When a neutral missing Au atom (site 3 of 3) in tetragonal Au₅Ag (P4/mmm, no. 123) (Ag-rich environment, 24 atoms per supercell) is calculated with HSE (remark: doubtful: it includes the strain energy of another functional's geometry), the defect formation energy is 0.65 eV.

When Bi substituting for Mo (site 1 of 3) in trigonal WMo₃SSe₇ (P3m1, no. 156) (site fraction 1/12) is calculated with rVV10 (remark: doubtful: the moment doesn't fit the electron count, so bands are partly filled on this k-mesh), the total spin magnetic moment of the cell is 1.141 μB and the maximum spin magnetic moment on a single atom is 0.113 μB.

When Br substituting for As in rock-salt InAs (site fraction 1/16) is calculated with r²SCAN (remark: doubtful), the substitution energy E_sub is -1.76 eV.

When tetragonal Y₅Cu₄Al (P4/mmm, no. 123) is calculated with HSE (remark: doubtful: it includes the strain energy of another functional's geometry), the E_f is -0.30 eV/atom.

We ran HSE on TiNb4Ge3 (I4/mcm) (remark: doubtful: it includes the strain energy of another functional's geometry) and found that its E_f is -0.64 eV/atom.

When a neutral Cu-on-Y antisite defect in hexagonal Mg₃Y₃CuGe₂ (P6̄2m, no. 189) (27-atom cell, chemical potentials of the pure elements) is calculated with GGA-PBEsol, the defect formation energy is 2.84 eV.

We ran rev-vdW-DF2 on LiYBr4 (P2/m) and found that its V/N is 29.2 Å3/atom.

When Pb substituting for vanadium in cubic VPd₃ (Pm3̄m, no. 221) (with 25% lead) is calculated with LDA (remark: not the ground state), the density of electronic states g(E) within roughly 0.4 eV on either side of the Fermi level is 0.925 states/eV per atom, the spin polarisation in the vicinity of the Fermi level is 54.83 %, the total spin magnetic moment of the cell is 3.173 μB and the maximum spin magnetic moment on a single atom is 1.017 μB.

When the (100) surface plane of tetragonal KCeSe₄ (P4/nbm, no. 125) (t_film = 6.3 Å) is calculated with GGA-PBEsol, the magnetic moment is 0.17 μB/atom.

We ran HSE on As substituting for Nb in D022 NbAl₃ (I4/mmm, no. 139) (site fraction 1/9) and found that its density of electronic states g(E) within roughly 0.4 eV on either side of the Fermi level is 0.148 states/eV per atom.

When a neutral missing Y atom in cubic YRuZn₄ (F4̄3m, no. 216) (24 atoms/cell) is calculated with r²SCAN, the density of electronic states g(E) within roughly 0.4 eV on either side of the Fermi level is 0.717 states/eV per atom.

We ran HSE on the (100) surface plane of tetragonal V₇Si (I4/mmm, no. 139) (t_film = 10.5 Å) and found that its computed Eg is 0.00 eV.

When Re substituting for Mo (site 4 of 4) in trigonal ordered MoS₁.₇₅Te₀.₂₅ (P3m1, no. 156) (site fraction 1/12) is calculated with HSE06+D3(BJ), the computed maximum bandgap in the neighbourhood of the Fermi energy is 0.815 eV and the computed highest occupied to lowest unoccupied eigenvalue gap is 0.000 eV.

When Pb substituting for Bi in CsBiSe2 (R-3m) (1 in 7) is calculated with r²SCAN, the total spin magnetic moment of the cell is 1 μB and the maximum spin magnetic moment on a single atom is 0.119 μB.

When Pt substituting for Cu (site 3 of 3) in NiCu2Zn3 (P-3m1) (1 in 12) is calculated with r2SCAN+SOC, the density of electronic states g(E) within roughly 0.4 eV on either side of the Fermi level is 0.347 states/eV per atom.

When a neutral Zn-on-Mg antisite (site 1 of 2) in Mg4CdZnO6 (C2/m) (24-atom cell, from the pure elements) is calculated with r²SCAN, the defect formation energy is 2.85 eV.

When CaAuBi2 (I4/mmm) is calculated with GGA-PBEsol, the second-order elastic constant C33 is 67.88 GPa, the second-order elastic constant C44 is 11.37 GPa, the Poisson's ratio from the Hill-averaged bulk and shear moduli is 0.389, the polycrystalline longitudinal sound velocity is 2.654 km s⁻¹, the aggregate shear-wave velocity VS is 1.133 km s⁻¹ and the Debye temperature from elastic wave velocities is 128.9 K.

We ran r²SCAN on Cu substituting for Mg in orthorhombic MgZn₂O₃ (C222₁, no. 20) (site fraction 1/8) and found that its total spin magnetic moment of the cell is 1 μB and its maximum spin magnetic moment on a single atom is 0.664 μB.

We ran PET-OMat-S (machine-learned potential) on tetragonal Co₂NiGa₃ (P4/mmm, no. 123) and found that its E_f is -0.29 eV/atom.

We ran HSE03 on a neutral Ta interstitial in TaNbSi3C5 (P3m1) (40-atom cell) and found that its density of electronic states g(E) within roughly 0.4 eV on either side of the Fermi level is 0.249 states/eV per atom.

We ran HSE on TiAgAl2 (I-4m2) (remark: doubtful: it includes the strain energy of another functional's geometry) and found that its E_f is -0.13 eV/atom.

When a neutral missing Nb atom in trigonal ordered Ta₁.₇₅Nb₀.₂₅N (P3m1, no. 156) (48 atoms/cell) is calculated with HSE, the density of electronic states g(E) within roughly 0.4 eV on either side of the Fermi level is 0.351 states/eV per atom.

We ran GGA-PBEsol on the (100) surface plane of tetragonal Rb₂RuCl₄Br₂ (I4/mmm, no. 139) (t_film = 10.7 Å) and found that its computed Eg is 0.00 eV.

When baddeleyite-type TaNO is calculated with optB88-vdW, the computed maximum bandgap in the neighbourhood of the Fermi energy is 1.971 eV and the computed highest occupied to lowest unoccupied eigenvalue gap is 1.971 eV. In the lab, it shows a band gap of 2.37 eV (powder, optical).